[SevenNet-0 (machine-learned potential)] PbZnSbF in P4/nmm: volume = 22 Å³ per atom
[r2SCAN meta-GGA] TaWSi2 in R-3m: volume = 16 Å³ per atom
[MS2] RuCuAl3 in I4mm: volume = 13 Å³ per atom
[DFT (PBEsol)] PdSi2 in I4/mmm: volume = 15 Å³ per atom
[rev-vdW-DF2] Sb2Ga2Se3Te3 in R3m: volume = 27 Å³ per atom
[HSE06 hybrid DFT] Mg3Cd2HgSe6 in P3m1, under an applied pressure of 2 GPa: volume = 27 Å³ per atom
[MACE-MPA-0 (machine-learned potential)] BaAg4Se3 in Cmcm: volume = 25 Å³ per atom
[HSE06 hybrid DFT] La2Fe2CoPtB4 in C222: volume = 14 Å³ per atom
[r2SCAN+D3(BJ)] Zr2NbReS8 in Imm2, under uniaxial strain of +0.75% in the [001] direction: volume = 20 Å³ per atom
[SOGGA] CoSc2O in R-3m, under uniaxial strain of -1% in the [0001] direction: volume = 13 Å³ per atom
[SevenNet-0 (machine-learned potential)] PbSc2ZrO6 in R32: volume = 13 Å³ per atom
[DFT-LDA] Ti4Ni3 in P6/mmm: volume = 13 Å³ per atom
[MEAM (force field)] tetrataenite (NiFe), under uniaxial strain of +1.5% in the [110] direction: volume = 12 Å³ per atom [observed: unstrained NiFe (P4/mmm): volume = 11.49 Å³/atom (diffraction)]
[PET-OMat-S (machine-learned potential)] V4Co5P5 in I-4: volume = 13 Å³ per atom
[r2SCAN meta-GGA] Ba2La2O5 in P4/mmm: volume = 20 Å³ per atom
[DFT (PBEsol)] Na2SnCl4I2 in I4/mmm: volume = 30 Å³ per atom